AM05 run on Ti5TaSb2 (space group P-4m2), -1% uniaxial strain along [001] finished: theoretical energy gap = 0.00 eV
DFT-PBEsol run on CeAgCd2 (space group P4_2/mmc) finished: theoretical energy gap = 0.00 eV
DFT (LDA) run on W2Ru7Co (space group P3m1) finished: theoretical energy gap = 0.00 eV
evGW@r²SCAN run on Ruddlesden–Popper K3Cd2F7 (space group I4/mmm) finished: theoretical energy gap = 8.04 eV
DFT-r2SCAN run on orthorhombic Cr2B, under uniaxial strain of +1.5% in the [100] direction finished: theoretical energy gap = 0.00 eV [experimental value: unstrained Cr2B (Fddd): band gap = 0 eV (a metal, no gap)]
mBJ run on TiSi4C5 (space group R3m), under uniaxial strain of +2% in the [1-100] direction finished: theoretical energy gap = 1.49 eV
WC run on Ag2CrSe2F (space group Pmmn), moments aligned ferromagnetically finished: theoretical energy gap = 0.00 eV
HISS run on SrY3Mg4 (space group P4/mmm), at the lattice parameters of SrCa3Mg4 finished: theoretical energy gap = 0.00 eV